First-principles data

r2SCAN meta-GGA gives BaSrSi (space group No. 62) an a of 8.597 Å, a b of 5.251 Å and a cell length c of 9.613 Å. r2SCAN meta-GGA predicts that substitutional Ga on the Cd site (site 4 of 7) in Cd7HgSe7Te (space group No. 156) (14.3% Ga-doped) has an a of 4.401 Å, a cell length c of 28.06 Å, a mean dopant-site bond length (CN = 4) of 2.580 Å and a volume change per atom of -0.995 %. r²SCAN+D3(BJ) predicts that substitutional Sb on the Nb site in NbW2S3Se3 (space group No. 156) (1 out of 4) has an a of 3.305 Å, a cell length c of 19.02 Å, a mean dopant-site bond length (CN = 6) of 2.653 Å and a volume change per atom of 1.974 %. DFT (PBEsol) gives substitutional Rb on the K site in KHS (space group No. 160) (1 out of 12) an a of 4.939 Å, a cell length c of 9.628 Å, a mean dopant-site bond length (CN = 3) of 2.950 Å and a volume change per atom of 1.213 %. r2SCAN meta-GGA predicts that substitutional P on the C site (site 1 of 3) in Zr8C5N3 (space group No. 166) (10% P-doped) has an a of 6.654 Å, a cell length c of 16.32 Å, a mean dopant-site bond length (CN = 6) of 2.475 Å and a volume change per atom of 2.629 %. r2SCAN meta-GGA predicts that YAu5 (space group No. 216) has an a of 7.758 Å. r2SCAN meta-GGA predicts that substitutional Sb on the As site (next to 1 As and 3 Re) in Re3As7 (space group No. 229) (1 out of 28) has an a of 8.826 Å, a mean dopant-site bond length (CN = 4) of 2.674 Å and a volume change per atom of 0.973 %. r²SCAN+rVV10 gives Se substituting for Te (site 4 of 4) in NbMo2ReTe8 (space group Pmm2) (1 in 32) an a of 3.554 Å, a b of 14.18 Å, a cell length c of 6.132 Å, a mean dopant-site bond length (CN = 3) of 2.546 Å and a volume change per atom of -0.531 %. r2SCAN meta-GGA predicts that BaSr2AlO (space group No. 47) has an a of 5.165 Å, a b of 5.166 Å and a cell length c of 5.482 Å. r2SCAN meta-GGA predicts that WC-type ZrSe (space group P-6m2) has an a of 3.580 Å and a cell length c of 3.626 Å. HSE06 hybrid DFT gives SrAgTeF (space group P4/nmm) an a of 4.346 Å, a cell length c of 9.703 Å, a calculated density of 6.199 g/cc, a ⟨d_NN⟩ of 2.716 Å and a shortest interatomic contact of 2.536 Å. As measured, it has a = 4.34 Å. r2SCAN meta-GGA gives HfTi2Ge2 (space group No. 127) an a of 6.987 Å and a cell length c of 3.459 Å.